DFT results

According to PBE, Co in Fm-3m has a density of states within about 0.2 eV of the Fermi level of 1.168 states/eV per atom, a mean Fermi velocity of 3.745 10⁵ m/s, a spin polarisation near the Fermi level of -73.74 %, a shear modulus (Hill average) of 102.8 GPa, a Young's modulus (Hill average) of 266.1 GPa and an elastic constant C11 of 297.1 GPa. In the lab, Co (Fm-3m) shows a Young's modulus of 199.7 GPa (β (fcc), 298 K) and a C11 of 225 GPa (298 K). In the lab, Co (P63/mmc) shows a shear modulus of 76.532 GPa. At the PBEsol level, rhombohedral NaLiNb₂O₆ in R3, rhombohedral (+3.6% equibiaxial strain in (0001)) (remark: doubtful) shows a mean electron mass of 1.28 m_e. At the GLLB-SC level, 2H-molybdenum(IV) telluride (-1.5% equibiaxial strain in (0001)) shows a hole mass (harmonic mean over directions) of 0.742 m_e. According to PBEsol, SiGe in P-3m1 has a volume of 21 Å³/atom. According to PET-OMAD-S (machine-learned potential), B2PSb in P3m1 has a volume of 15 Å³/atom. According to PBEsol, monoclinic NiPtCd₂Al₈ in P2/m, monoclinic (+0.75% equibiaxial strain in (001)) has a longest distance from Pt to its first shell of neighbours of 2.602 Å and a strain normal to the (001) plane of -0.762 %. According to PBEsol, monoclinic BaNi₂As₂ in C2/m, monoclinic (+1.6% equibiaxial strain in (001)) has a volume of 20 Å³/atom. According to GLLB-SC, orthorhombic Cd₂SeSO₈ in Amm2, orthorhombic has a mean electron mass of 0.48 m_e. At the LDA level, orthorhombic W₃Mo₃B₂P₂ in Amm2, orthorhombic shows a density of states within about 0.2 eV of the Fermi level of 0.536 states/eV per atom. At the LDA level, rhombohedral CuAlSSe in R3m, rhombohedral (-2.25% equibiaxial strain in (112̄0)) shows a volume of 19 Å³/atom. At the rigid-ion Morse (force field) level, tetragonal germanium oxide (remark: without LO-TO splitting) shows a top optical phonon of 974 cm-1. Experimentally, it has a highest zone-centre phonon of 870 cm⁻¹ (rutile, B2g Raman). According to MS2, rhombohedral LuPb₂TaO₆ in R3, rhombohedral (lattice fixed to that of LaPb₂TaO₆) has a calculated band gap of 2.3 eV. According to r²SCAN, rhombohedral GeSi₇ in R3, rhombohedral (+1.6% equibiaxial strain in (0001)) has a volume of 19 Å³/atom. At the PBEsol level, trigonal GaAlBN₃ in P3m1, trigonal (P = 7.5 GPa) shows a mean electron mass of 0.40 m_e. According to GLLB-SC, InAl3As4 in P-43m (+1.5% uniaxial strain along [001]) has a hole mass (harmonic mean over directions) of 0.242 m_e. According to GW (G₀W₀@PBEsol), 4H-carborundum (P = 7.5 GPa) has a calculated smallest direct gap of 4.367 eV. Measurements on SiC (cubic, F-43m) at ambient pressure find a smallest direct gap of 6.0 eV (300 K). At the PBE level, BaSrTi2O6 in P4/mmm (+1% uniaxial strain along [110]) shows a lattice constant a of 5.661 Å, a lattice constant c of 3.973 Å, a density of 5.435 g/cm³, a mean distance to the nearest neighbour of 2.157 Å, a shortest distance from Ti to its first shell of neighbours of 1.987 Å and a longest distance from Ti to its first shell of neighbours of 2.015 Å. At the PBEsol level, a sheet of CaHI (on the lattice of CaHBr) shows a mean electron mass of 0.42 m_e. According to PET-OMat-S (machine-learned potential), monoclinic TaNb₃P₄ in Cc, monoclinic (Cc-type order, 50% pairs of dissimilar atoms) has an energy of formation of -1.0 eV/atom. According to PBEsol, orthorhombic Mg₂ZnO₃ in Immm, orthorhombic (-2.4% equibiaxial strain in (010)) has a longest distance from Zn to its first shell of neighbours of 2.158 Å and a strain normal to the (010) plane of 2.061 %. At the SevenNet-l3i5 (machine-learned potential) level, monoclinic Zr₂Ti₃N₅ in C2/m, monoclinic shows a bulk modulus of 244 GPa. According to PBE, orthorhombic magnesium silicon arsenide in Pna2₁, orthorhombic (remark: without LO-TO splitting) has a top optical phonon of 388 cm-1. According to GLLB-SC, trigonal MgBrI in P3m1, trigonal (+1.6% [112̄0] uniaxial strain) has a calculated smallest direct gap of 5.646 eV. At the PBE level, tetragonal HfZr₂TiO₈ in P4̄m2, tetragonal (P = 8 GPa) shows a volume of 11 Å³/atom. According to PBEsol, trigonal AuCuSn₂ in P3̄m1, trigonal (-2.4% [0001] uniaxial strain) has a lowest optical phonon at the zone centre (negative if imaginary) of 80.31 cm⁻¹. At the PBE+D3(BJ) level, hexagonal GeSiC₂ in P6̄m2, hexagonal (uniaxial strain ∥ [0001]: +1%, transverse dimensions constant) shows a lowest optical phonon at the zone centre (negative if imaginary) of 47.98 cm⁻¹, a mean electronic relative permittivity of 9.007 and a long-wavelength refractive index (mean over directions) of 3.001. At the r²SCAN level, monoclinic LiZn₂O₃ in C2/c, monoclinic (uniaxial strain ∥ [010]: -2.4%, transverse dimensions constant) shows a mean distance to the nearest neighbour of 2.035 Å, a shortest distance from Li to its first shell of neighbours of 2.079 Å and a longest distance from Li to its first shell of neighbours of 2.120 Å. At the MACE-MPA-0 (machine-learned potential) level, Hf5CN4 in R-3m (remark: without LO-TO splitting) shows a top optical phonon of 501 cm-1. At the WC level, monoclinic LiSbSe₂ in Cm, monoclinic (remark: doubtful: the gap is so narrow that the bands may be crossed or inverted) shows a calculated band gap of 0.0 eV. According to r2SCAN+D4, A-lanthanum(III) oxide (-0.75% equibiaxial strain in (101̄0)) has a mean electron mass of 1.27 m_e. At the HSE06@PBE level, CdMgSSe in P3m1 shows a calculated smallest direct gap of 2.515 eV. According to PBE, ZnMnTe2 in Pmmm has a net moment of 0.0 μB/atom.